DFT-r2SCAN run on Pt7Pd (Fm-3m) finished: theoretical density = 20.08 g/cc, average distance from each atom to its closest neighbor = 2.782 Å, cell parameter a = 7.867 Å, ⟨d_NN⟩ (Pd site, 12-fold coordination) = 2.782 Å
DFT-PBEsol run on Al5P3As2 (No. 160) (remark: without LO-TO splitting) finished: highest optical phonon frequency at Γ = 459 cm⁻¹
PET-OMat-S (machine-learned potential) run on TaNb5N6 (No. 174) finished: V/N = 12 Å³/atom
DFT-PBEsol run on K2NaZnF6 (No. 225) finished: calculated band gap = 0.0 eV
MS2 run on Li3Ga (No. 225) finished: V/N = 16 Å³/atom
PET-OMat-S (machine-learned potential) run on In2AlN3 (No. 164) finished: V/N = 11 Å³/atom
DFT-PBEsol run on Ru2Rh2Co (No. 71) finished: magnetic moment per atom = 0.2 μ_B/atom
DFT (LDA) run on Ga2O3 (R-3), at 3 GPa finished: V/N = 10 Å³/atom [experimental value: Ga2O3 (C2/m) at ambient pressure: volume = 10.44 Å³/atom (273 K, diffraction)]